Calculated properties

- cubic magnesium oxide MgO (space group Fm-3m), neutral native oxygen interstitial (O_i), 54-site supercell: HSE calculated maximum bandgap in the neighbourhood of the Fermi energy 5.809 eV, calculated electronic gap between occupied and empty levels 5.809 eV [experiment: undoped MgO (rocksalt, Fm-3m): band gap 7.77 eV (300 K)]
- MnAl2Te4 (space group I-42m): GGA-PBEsol calculated maximum bandgap in the neighbourhood of the Fermi energy 0.796 eV, calculated electronic gap between occupied and empty levels 0.796 eV
- ordered GaTe0.5Se0.5, sheet: HSE06@PBE calculated maximum bandgap in the neighbourhood of the Fermi energy 2.135 eV, calculated electronic gap between occupied and empty levels 2.135 eV
- PbSO3 (space group P21/m), Ga substituting for Pb, 1 in 6: PBE0@PBE (remark: doubtful) calculated maximum bandgap in the neighbourhood of the Fermi energy 2.485 eV
- tetragonal Zr3GeO8 (space group I-42m), neutral oxygen monovacancy (V_O) (4-fold site), 24-site supercell: AM05 calculated maximum bandgap in the neighbourhood of the Fermi energy 2.754 eV, calculated electronic gap between occupied and empty levels 2.754 eV
- monoclinic ordered GeS0.25Se0.75 (space group Pm): HSEsol calculated maximum bandgap in the neighbourhood of the Fermi energy 1.460 eV, calculated electronic gap between occupied and empty levels 1.460 eV [experiment: GeS0.25Se0.75 (alloy, Pnma): band gap 1.27 eV (nanostructure, diffuse reflectance)]
- stishovite (SiO2), substitutional phosphorus impurity at the oxygen site (P_O), doped at 1 in 16, biaxially strained by +1% in the (001) plane: GGA-PBE calculated maximum bandgap in the neighbourhood of the Fermi energy 1.369 eV, calculated electronic gap between occupied and empty levels 0.804 eV [experiment: undoped SiO2 (P42/mnm): optical gap 8.75 eV (single crystal, 290 K, optical absorption threshold)]
- β-Si3N4: optB88-vdW calculated maximum bandgap in the neighbourhood of the Fermi energy 4.241 eV, calculated electronic gap between occupied and empty levels 4.241 eV [experiment: Si3N4 (amorphous): band gap 5.0 eV (stoichiometric)]
- monoclinic ordered Ge1.5Si1.5N4 (space group C2), neutral germanium monovacancy (V_Ge) (site 2 of 2), 28-site supercell: DFT-LDA calculated maximum bandgap in the neighbourhood of the Fermi energy 2.271 eV, calculated electronic gap between occupied and empty levels 0.000 eV
- rhombohedral ordered Ga0.5Al1.5O3 (space group R3), neutral gallium-on-aluminum antisite (Ga_Al) (site 2 of 3), 40-site supercell: HSE06@PBE calculated maximum bandgap in the neighbourhood of the Fermi energy 6.138 eV, calculated electronic gap between occupied and empty levels 6.138 eV [experiment: Ga0.5Al1.5O3 (alloy, R-3c): band gap 7.88 eV (film, XPS energy-loss onset)]
- Ge3N4 (space group P31c), C substituting for N (site 3 of 4), 1 in 16: HSEsol (remark: doubtful) calculated maximum bandgap in the neighbourhood of the Fermi energy 2.146 eV, net spin magnetic moment per cell 0.000 Bohr magnetons, highest spin moment of any atom 0.000 Bohr magnetons
- beta-Y2Si2O7 (space group C2/m): revTPSS calculated maximum bandgap in the neighbourhood of the Fermi energy 5.045 eV, calculated electronic gap between occupied and empty levels 5.045 eV
- tetragonal NaBiF2Cl2 (space group P4mm), substitutional bromine impurity at the chlorine site (Br_Cl) (next to 4 Bi, 4 Cl, 4 F and 1 Na), 1 out of 8: HSE06@PBE calculated maximum bandgap in the neighbourhood of the Fermi energy 3.817 eV, calculated electronic gap between occupied and empty levels 3.817 eV
- trigonal HfSiC2 (space group P3m1), neutral silicon-on-carbon antisite (Si_C) (next to 1 Hf and 3 Si), 32-site supercell: GGA-PBEsol calculated maximum bandgap in the neighbourhood of the Fermi energy 0.456 eV, calculated electronic gap between occupied and empty levels 0.456 eV
- tetragonal ordered Sc0.5In0.5N (space group I4_1/amd), substitutional cadmium impurity at the indium site (Cd_In), doped with 12.5% cadmium: PW91 (remark: doubtful) calculated maximum bandgap in the neighbourhood of the Fermi energy 0.793 eV
- orthorhombic ordered W0.5Mo0.5S2 (space group Pmma), substitutional phosphorus impurity at the sulfur site (P_S) (next to 1 Mo and 2 W), 1 out of 16: optB88-vdW calculated maximum bandgap in the neighbourhood of the Fermi energy 0.533 eV, calculated electronic gap between occupied and empty levels 0.000 eV [experiment: undoped W0.5Mo0.5S2 (alloy, P63/mmc): band gap 1.4 eV (photoluminescence at ambient conditions)]